{"formula": "tetragonal RhIrCu6", "sg": "P4/mmm", "xc": "PBEsol", "remark": "doubtful", "DOS within ~0.2 eV of EF [states/eV per atom]": 0.776}
{"formula": "tetragonal Ag3CuCl4", "sg": "I-42m", "case": "ε_biax = +1.2% in the (100) plane", "xc": "HSE06", "average volume per atom [Å³ per atom]": 25.7}
{"formula": "NbSe", "sg": "P-6m2", "xc": "HSE06", "formation energy per atom [eV per atom]": -0.69}
{"formula": "orthorhombic MnPbSeTe", "sg": "Pmn2_1", "xc": "HSE06", "remark": "not the ground state", "computed band gap Eg [eV]": 0.86}
{"formula": "trigonal ZrSn2S4Se2", "sg": "P3m1", "case": "under 4 GPa", "xc": "rVV10", "average volume per atom [Å³ per atom]": 22.4}
{"formula": "Bi2Pt", "sg": "Fm-3m", "xc": "r2SCAN", "bulk modulus K [GPa]": 94}
{"formula": "Ag2GaBTe3Se", "sg": "P1", "xc": "PET-OMAD-S+D3(BJ) (machine-learned potential)", "average volume per atom [Å³ per atom]": 24.4}
{"formula": "monoclinic La2CrMoO8", "sg": "C2", "case": "uniaxial strain ∥ [001]: +3%", "xc": "PBEsol", "net magnetization [μB per atom]": 0.17}
{"formula": "TaNb3N4", "sg": "Cmm2", "xc": "PBEsol+DMFT", "computed band gap Eg [eV]": 0.00}
{"formula": "BeHgZn3S5", "sg": "R3m", "xc": "PET-OMat-S+D3(BJ) (machine-learned potential)", "bulk modulus K [GPa]": 74}
{"formula": "rhombohedral V2IrC", "sg": "R-3m", "xc": "PBEsol", "remark": "without LO-TO splitting", "ω_max(Γ) [cm⁻¹]": 741}
{"formula": "rhombohedral Ga5N3P2", "sg": "R-3m", "xc": "r2SCAN", "formation energy per atom [eV per atom]": 0.09}
{"formula": "monoclinic Sr4CdHgAs4", "sg": "Cm", "xc": "HSE06", "computed band gap Eg [eV]": 0.86}
{"formula": "tetragonal TiSi3C4", "sg": "P-4m2", "xc": "PET-MAD-S 1.6 (machine-learned potential)", "remark": "without LO-TO splitting", "ω_max(Γ) [cm⁻¹]": 879}
{"formula": "tetragonal Pd5Sn7", "sg": "I4mm", "xc": "SevenNet-l3i5 (machine-learned potential)", "average volume per atom [Å³ per atom]": 21.7}
{"formula": "tetragonal CaScS2", "sg": "P4/mmm", "xc": "HSE06", "remark": "doubtful: it includes the strain energy of another functional's geometry", "formation energy per atom [eV per atom]": -2.08}
{"formula": "MgZnO2", "sg": "Pmn21", "xc": "HSE06", "computed direct band gap [eV]": 3.502, "expt.": "MgZnO2 (alloy, P63mc): band gap = 4.5 eV (film)"}
{"formula": "orthorhombic ZrTiNbAu", "sg": "Cmm2", "xc": "HSE06", "average volume per atom [Å³ per atom]": 18.5}
{"formula": "CaCo2Si2", "sg": "I4/mmm", "xc": "BEEF-vdW", "average volume per atom [Å³ per atom]": 15.1}
{"formula": "orthorhombic ScRu2RhB2", "sg": "Cmmm", "xc": "PBEsol", "polycrystalline longitudinal sound velocity [km/s]": 6.966, "polycrystalline transverse sound velocity [km/s]": 3.759, "θD^el [K]": 540.2}
{"formula": "rhombohedral MgIn2TiO6", "sg": "R3", "xc": "PBEsol", "average volume per atom [Å³ per atom]": 11.4}
{"formula": "tetragonal AlY4Ga3", "sg": "P4/mmm", "xc": "PBEsol", "average volume per atom [Å³ per atom]": 22.1}
{"formula": "orthorhombic Nb2InB2", "sg": "Cmmm", "xc": "PBEsol+DMFT", "highest long-lived on-site d-electron moment in the paramagnetic (PM) phase [Bohr magnetons]": 0.099, "largest equal-time local magnetic moment of any d shell [Bohr magnetons]": 1.703, "ratio of the quasiparticle effective mass to the band mass": 1.094}
{"formula": "tetradymite-type Sb2SeTe2", "case": "shear strain of +2.25% between the [1-100] and [0001] directions", "xc": "HSE06+D3(BJ)", "E_strain [meV atom⁻¹]": 1.552, "shearing stress [GPa]": 0.719}
{"formula": "tetragonal KNaSe", "sg": "P4/nmm", "xc": "PBEsol", "average volume per atom [Å³ per atom]": 28.4, "expt.": "KNaSe (Pnma): volume = 28.00 Å³/atom (diffraction)"}
{"formula": "Au7Cu", "sg": "Fm-3m", "xc": "r2SCAN", "bulk resistivity at room temperature [μΩ-cm]": 4.4}
{"formula": "tetragonal Ti3Au", "sg": "P4/mmm", "case": "ε_biax = +1% in the (001) plane", "xc": "PBEsol", "remark": "without LO-TO splitting", "ω_max(Γ) [cm⁻¹]": 289}
{"formula": "MgYAuGa", "sg": "F-43m", "case": "+2% uniaxial strain along [110], other dimensions held", "xc": "HSE06", "softest optical mode frequency at q = 0 (negative if unstable) [cm⁻¹]": 75.23}
{"formula": "Sc3N2", "sg": "P-3m1", "case": "+1% biaxial strain in the (0001) plane", "xc": "WC", "DOS within ~0.2 eV of EF [states/eV per atom]": 0.322}
{"formula": "Li5H4F", "sg": "R-3m", "xc": "r2SCAN", "computed band gap Eg [eV]": 4.31}
{"formula": "trigonal ZrPt2S2Se4", "sg": "P3m1", "xc": "vdW-DF2", "computed direct band gap [eV]": 0.792}
{"formula": "rhombohedral LaNiAgGa", "sg": "R3m", "xc": "SevenNet-0 (machine-learned potential)", "VRH shear modulus G [GPa]": 19.69, "polycrystalline Young's modulus (Hill) [GPa]": 54.10, "stiffness matrix element C11 [GPa]": 112.3, "stiffness matrix element C12 [GPa]": 67.13, "stiffness matrix element C13 [GPa]": 60.68, "stiffness matrix element C33 [GPa]": 71.21}